| compound | space group | system | functional | result | expt. |
|---|---|---|---|---|---|
| VWN2 | Imm2, #44 | -1% [100] uniaxial strain | r2SCAN | lattice parameter a 2.789 Å; unit cell dimension b 5.513 Å; c-axis lattice parameter 4.872 Å; crystal density 11.65 g cm⁻³; nearest-neighbor distance averaged over all atoms 2.120 Å; shortest bond length from N to its first coordination sphere 2.120 Å | - |
| monoclinic indium monoselenide | - | - | PBE+D3(BJ) | lattice parameter a 11.85 Å; unit cell dimension b 4.127 Å; c-axis lattice parameter 4.504 Å; crystal density 6.251 g cm⁻³; nearest-neighbor distance averaged over all atoms 2.683 Å; conventional unit cell angle β 110.8 degrees | InSe (rhombohedral, R3m): density 5.59 g/cm³ |
| WMoN2 | P-3m1, #164 | -3% [1-100] uniaxial strain | PBE | lattice parameter a 2.799 Å; c-axis lattice parameter 5.786 Å; crystal density 12.77 g cm⁻³; nearest-neighbor distance averaged over all atoms 2.174 Å; shortest bond length from Mo to its first coordination sphere 2.179 Å; longest Mo bond length in the first coordination shell 2.189 Å | - |
| Rb4Pd3Ni3S8 | C2, #5 | - | r2SCAN | lattice parameter a 5.878 Å; unit cell dimension b 27.28 Å; c-axis lattice parameter 6.035 Å; crystal density 4.250 g cm⁻³; nearest-neighbor distance averaged over all atoms 2.518 Å; conventional unit cell angle β 118.0 degrees | - |
| Ge3Si3N8 | C2 | +1.2% biaxial strain in the (010) plane | PBE | lattice parameter a 9.544 Å; unit cell dimension b 6.603 Å; c-axis lattice parameter 6.700 Å; crystal density 4.562 g cm⁻³; nearest-neighbor distance averaged over all atoms 1.779 Å; shortest bond length from Ge to its first coordination sphere 1.852 Å | - |
| K2NiF4 (potassium tetrafluoronickelate) | I4/mmm, #139 | - | PBE | lattice parameter a 4.063 Å; c-axis lattice parameter 13.20 Å; crystal density 3.245 g cm⁻³; nearest-neighbor distance averaged over all atoms 2.208 Å | a = 4.008, c = 13.064 Å (powder, 298 K, X-ray diffraction) |
| IrCo2Ni | P4/mmm | at 12 GPa | PBE | lattice parameter a 2.564 Å; c-axis lattice parameter 6.920 Å; crystal density 13.46 g cm⁻³; nearest-neighbor distance averaged over all atoms 2.477 Å; shortest bond length from Ir to its first coordination sphere 2.564 Å; longest Ir bond length in the first coordination shell 2.566 Å | - |
| YNi2B2C (yttrium nickel borocarbide) | I4/mmm, #139 | 10 GPa | PBE | lattice parameter a 3.484 Å; c-axis lattice parameter 10.25 Å; crystal density 6.406 g cm⁻³; nearest-neighbor distance averaged over all atoms 1.834 Å; shortest bond length from C to its first coordination sphere 1.478 Å; longest C bond length in the first coordination shell 1.478 Å | YNi2B2C (I4/mmm) at ambient pressure: a = 3.529, c = 10.538 Å (300 K) |
| GeC3O8 | C2, #5 | - | r2SCAN | lattice parameter a 5.919 Å; unit cell dimension b 5.906 Å; c-axis lattice parameter 6.080 Å; crystal density 3.697 g cm⁻³; nearest-neighbor distance averaged over all atoms 1.405 Å; conventional unit cell angle β 90.08 degrees | - |
| V2Mo4Co7 | R-3m, #166 | - | PBE | lattice parameter a 4.726 Å; c-axis lattice parameter 25.08 Å | - |
| B2 CaPd | - | - | PBEsol | lattice parameter a 3.477 Å; crystal density 5.790 g cm⁻³; nearest-neighbor distance averaged over all atoms 3.011 Å | a = 3.518 Å (cP2) |
| InLiO | C2/m, #12 | 2 GPa | r2SCAN | lattice parameter a 6.266 Å; unit cell dimension b 7.130 Å; c-axis lattice parameter 8.497 Å; crystal density 4.824 g cm⁻³; nearest-neighbor distance averaged over all atoms 1.990 Å; shortest bond length from In to its first coordination sphere 2.053 Å | - |
| RbCaI3 | Pnma, #62 | - | PBEsol | lattice parameter a 10.32 Å; unit cell dimension b 4.605 Å; c-axis lattice parameter 17.01 Å; crystal density 4.160 g cm⁻³; nearest-neighbor distance averaged over all atoms 3.202 Å | - |
| TaMoSiN | R3m, #160 | 1.5 GPa | PBEsol | lattice parameter a 2.873 Å; c-axis lattice parameter 21.11 Å; crystal density 10.53 g cm⁻³; nearest-neighbor distance averaged over all atoms 2.277 Å; mean distance d_avg of the 3 nearest atoms from the Ta site 2.173 Å | - |
| Ge2Sb2S2Te3 | Cm, #8 | - | r2SCAN | lattice parameter a 13.30 Å; unit cell dimension b 5.926 Å; c-axis lattice parameter 9.510 Å; crystal density 5.119 g cm⁻³; nearest-neighbor distance averaged over all atoms 2.601 Å; conventional unit cell angle β 133.7 degrees | - |
| pentlandite nonacobalt octasulfide | - | - | r2SCAN | lattice parameter a 9.716 Å; crystal density 5.699 g cm⁻³; nearest-neighbor distance averaged over all atoms 2.128 Å; shortest bond length from S to its first coordination sphere 2.080 Å; longest S bond length in the first coordination shell 2.320 Å | a = 9.93 Å (X-ray powder diffraction), density 5.22 g/cm³ (cobalt pentlandite, from X-ray cell, natural mineral) |